Simulation summary

We ran HSE06+D3 on SrCl2 in P-3m1 and found that its calculated electronic band gap is 6.52 eV. Measurements on SrCl2 (Fm-3m) find a band gap of 7.5 eV (Cl K and L2).

When hexagonal Sc$_{3}$Sb$_{2}$Bi in P6$_{3}$/mmc is calculated with DFT (PBEsol), the formation enthalpy is -0.90 eV per atom.

When tetragonal CCl$_{4}$ in I$\bar{4}$2m is calculated with GW (G0W0 from HSE06), the calculated electronic band gap is 8.72 eV.

We ran DFT (PBEsol) on triclinic Ag$_{2}$Mo$_{2}$O$_{7}$ in P$\bar{1}$ (-2% biaxial strain in the (100) plane) and found that its strain energy is 2.494 meV atom⁻¹ and its direction-averaged in-plane stress σ$_{ip}$ (positive for tension) is -1.560 GPa.

We ran MACE-MPA-0 (machine-learned potential) on delta-Gd$_{6}$UO$_{12}$ and found that its volume is 14.9 Å³ per atom.

We ran DSH on CaPb2Hf3O9 in Cmmm (at 1.5 GPa) (remark: doubtful: the k-points may have missed a band edge, or a crossing of bands) and found that its calculated electronic band gap is 5.00 eV.

We ran DFT (PBEsol) on trigonal Mg$_{2}$BeCd$_{3}$Te$_{6}$ in P3m1 and found that its harmonic mean of the directional hole effective masses is 0.275 m_0, its Hill shear modulus is 13.90 GPa, its E$_{VRH}$ is 37.50 GPa, its single-crystal elastic constant C11 is 60.47 GPa and its single-crystal elastic constant C12 is 30.81 GPa.

We ran PBEsol+SOC on Na2OsCl6 in R-3 and found that its maximum local spin moment is 1.057 μB and its largest single-atom μ$_{orb}$ (magnitude) is 0.349 μB.

When orthorhombic ZrTaPt$_{8}$ in Cmmm (on the lattice of ZrTaAu8) is calculated with WC, the D(E) averaged from about 0.2 eV below to about 0.2 eV above E$_{F}$ is 1.488 states/eV per atom.

When SiO2 in P6322 (-2% uniaxial strain along [1-100]) is calculated with non-SCC DFTB (tight binding), the volume is 14.4 Å³ per atom. In experiments on unstrained SiO2 (P3221), the volume is 13.03 Å³/atom (diffraction).

We ran DFT (PBEsol) on LuInSn2 in P4/nmm and found that its formation enthalpy is -0.40 eV per atom.

When Hf2ZrVN4 in Pmmm is calculated with DFT (PBEsol), the formation enthalpy is -1.74 eV per atom.

We ran r2SCAN+rVV10 on orthorhombic Sc$_{2}$Mn$_{4}$SiGeC$_{2}$ in Amm2 and found that its formation enthalpy is -0.47 eV per atom.

When AlB2-type NbB$_{2}$ (+1.5% shear strain between [11-20] and [0001]) is calculated with r2SCAN meta-GGA, the D(E) averaged from about 0.2 eV below to about 0.2 eV above E$_{F}$ is 0.337 states/eV per atom, the ⟨v$_{F}$⟩ is 8.415 10⁵ m/s, the strain energy is 1.514 meV atom⁻¹ and the τ$_{shear}$ is 3.489 GPa.

When cubic V$_{6}$RuCo in Pm$\bar{3}$ is calculated with r2SCAN meta-GGA, the a-axis length is 4.691 Å, the ρ is 7.493 g/cc and the average nearest-neighbor distance ⟨d$_{NN}$⟩ is 2.394 Å.

We ran DFT-LDA on Ga4Al4TeSe7 in P3m1 (+1.5% biaxial strain in the (0001) plane) and found that its calculated electronic band gap is 0.75 eV.

When tetragonal W$_{3}$MoCu$_{2}$Co$_{10}$ in P4/mmm is calculated with PET-OMat-S (machine-learned potential), the bulk modulus K is 237 GPa.

When rhombohedral CdZn$_{5}$S$_{4}$Te$_{2}$ in R3 is calculated with r2SCAN meta-GGA, the Debye temperature (elastic) is 280.2 K.

We ran DFT (PBEsol) on YTiTaO6 in P-31c and found that its formation enthalpy is -3.27 eV per atom.

We ran r2SCAN meta-GGA on Li2CdPbO4 in P2/m and found that its volume is 11.6 Å³ per atom.

We ran revTPSS on LiHfRhPb in F-43m and found that its calculated electronic band gap is 1.23 eV.

We ran TPSS on monoclinic C$_{10}$H$_{10}$Br$_{2}$N$_{2}$Pd in C2/m and found that its calculated smallest direct gap is 2.255 eV.

We ran HSE06 hybrid DFT on IrPtAg2Al4 in P4mm (+3% uniaxial strain along [100], other dimensions held) and found that its D(E) averaged from about 0.2 eV below to about 0.2 eV above E$_{F}$ is 0.245 states/eV per atom, its strain energy is 8.504 meV atom⁻¹ and its uniaxial tensile stress (negative in compression) is 5.402 GPa.

We ran HSE06+D3 on C6H8N10O10 in P-1 and found that its a-axis length is 6.683 Å, its b is 6.758 Å, its c-axis lattice parameter is 8.186 Å, its ρ is 1.841 g/cc, its average nearest-neighbor distance ⟨d$_{NN}$⟩ is 1.202 Å and its shortest H–X distance (X in the first shell) is 1.020 Å. As measured, it has a = 6.713, b = 6.77, c = 8.138 Å (173 K, X-ray diffraction, on the paper's own axes).